At the rev-vdW-DF2 level, a neutral Pt vacancy in TiPtSe4 in P-3m1 (24-atom cell) shows a density of states within about 0.4 eV of the Fermi level of 0.451 states/eV per atom.
According to DFT-r2SCAN, InF3 in R-3c has a computed band gap of 5.1 eV. Measurements on InF3 (R-3c) find a band gap of 8.2 eV.
At the DFT-PBEsol level, N substituting for C (next to 2 Mo and 4 W) in WMoC2 in Pmm2 (1 in 16) shows a density of states within about 0.4 eV of the Fermi level of 0.154 states/eV per atom.
At the DFT (LDA) level, a freestanding sheet of ZrHfS4 in P2/m (2 ML) shows an electron affinity of 5.5 eV.
According to MS2, the (110) zinc blende GaP surface in F-43m (15.6 Å thick) (remark: doubtful: it includes the strain energy of another functional's geometry) has a surface energy of 0.9 J/m². When it is measured, the surface energy is 1.9 J/m² (zinc-blende, (110) face).
At the DFT-r2SCAN level, a neutral Al-on-Si antisite defect (Al_{Si}) in NbAlCSi in R3m (28 atoms per supercell) shows a density of states within about 0.4 eV of the Fermi level of 0.270 states/eV per atom.
According to DFT-r2SCAN, a neutral Si-site vacancy (V_{Si}) in Pt4GeSi in C2/m (24 atoms per supercell) has a density of states within about 0.4 eV of the Fermi level of 0.320 states/eV per atom.
At the DFT-PBE level, Cs at the Ba position (Cs_{Ba}) in OsCaBa2O6 in Fm-3m (site fraction 1/8) (remark: not the ground state; doubtful) shows a density of states within about 0.4 eV of the Fermi level of 0.430 states/eV per atom and a spin polarisation near the Fermi level of 49.31 %.
According to DFT-PBEsol, InAl2ScO6 in R3 has a density of 5.148 g/cm³, a mean distance to the nearest neighbour of 1.925 Å, a lattice constant a of 5.110 Å, a lattice constant c of 13.25 Å, a mean distance from In to its 6 nearest neighbours of 2.193 Å and a mean distance from Al to its 6 nearest neighbours of 1.931 Å.
According to DFT-PBEsol, shandite-type Tl2Ni3S2 has a lattice constant a of 5.419 Å and a lattice constant c of 13.70 Å.
According to HSE06@PBE, the (110) KCsS surface in F-43m (10.9 Å thick) has a computed smallest direct gap of 2.718 eV.
At the SevenNet-0 (machine-learned potential) level, AgAu2Zr5Hf in Fmm2 shows a volume of 21 Å³ per atom.
At the LAK level, I at the S position (I_{S}) (4-fold site) in Co9S8 in I4/mmm (site fraction 1/16) shows a density of states within about 0.4 eV of the Fermi level of 0.494 states/eV per atom.
According to DFT-PBE, the (11-20) surface of CdZnSSe in R3m (6.1 Å film) has a computed band gap of 1.8 eV. In the lab, Cd0.5Zn0.5S0.5Se0.5 (wurtzite, P63mc) shows a band gap of 2.45 eV (film, 300 K, optical transmission).
According to HSE06@PBE, the (110) surface of CsRbPt3S4 in Fmm2 (5.5 Å film) (remark: doubtful: the step to a band edge, which was taken from another method's bands, may not hold here) has a computed smallest direct gap of 1.226 eV.
According to DFT-PBE, the (11-20) Mo2C surface in P-3m1 (6.1 Å thick) has a density of states within about 0.2 eV of the Fermi level of 0.920 states/eV per atom.
According to DFT-PBE, In2ScAlN4 in Cm has a volume of 14 Å³ per atom.
According to DFT-PBE, TiZrSi2 in P21/m has a density of states within about 0.2 eV of the Fermi level of 0.306 states/eV per atom.
According to DFT-PBEsol, the (001) scheelite-type YAsO4 surface (11.1 Å thick) has a surface energy of 0.8 J/m².
At the PBE+D3 level, a neutral Ge-on-Sn antisite (next to 3 Si and 1 Sn) in Sn3GeSi2 in P3m1 (24-atom cell, from the pure elements) (remark: doubtful: it includes the strain energy of another functional's geometry) shows a defect formation energy of -0.1 eV.
According to HSE06@PBE, Al2PSb in P3m1 has a computed band gap of 0.9 eV.
At the DFT (LDA) level, the (001) TiO2-B surface (12.5 Å thick) shows a computed smallest direct gap of 2.708 eV. In the lab, bulk TiO2 (anatase, I41/amd) shows a smallest direct gap of 3.98 eV (experiment quoted from earlier work).
According to DFT-PBE, substitutional As (As_{Sb}) in rhombohedral Sb in R-3m (site fraction 1/32) has a substitution energy of 0.1 eV.
According to DFT-PBE, AlCuAsI in I212121 has a shear modulus (Hill average) of 20.55 GPa and a Young's modulus (Hill average) of 52.12 GPa.
According to DFT-r2SCAN, the (001) FeB-type HfSi surface in Pnma (7.8 Å thick) has a density of states within about 0.2 eV of the Fermi level of 0.697 states/eV per atom.
According to DFT (LDA), a freestanding sheet of HfNI in R-3m (2 ML) has an ionization potential of 5.2 eV.
At the DFT-PBEsol level, Al2Ga4As5N in Pm shows an energy of formation of -0.3 eV per atom.
According to DFT-PBE, the (11-20) FeScLa2O6 surface in P-6m2 (5.7 Å thick) (remark: not the ground state) has a work function of 2.6 eV.
According to vdW-DF-cx, HgYCsSe3 in Cmcm has a hole mass (harmonic mean over directions) of 0.427 m_e.
At the HSE06@PBE level, a freestanding sheet of BiSbSeTe2 in Pm (1-layer slab) shows a computed band gap of 0.9 eV.
At the DFT-PBEsol level, Sb at the S position (Sb_{S}) in a sheet of In2SeS (doped with 25% antimony) shows a height between the outermost atoms of 5.568 Å, a mean distance from the doped site to its 3 nearest neighbours of 2.746 Å and a change in area per atom of 5.535 %.
At the WC level, Sr2ZrTiO6 in Fm-3m (remark: doubtful: the cell and its end members may not have kept one structure) shows an energy of mixing from SrTiO3 and SrZrO3 in the Pm-3m structure of 1.256 meV/atom.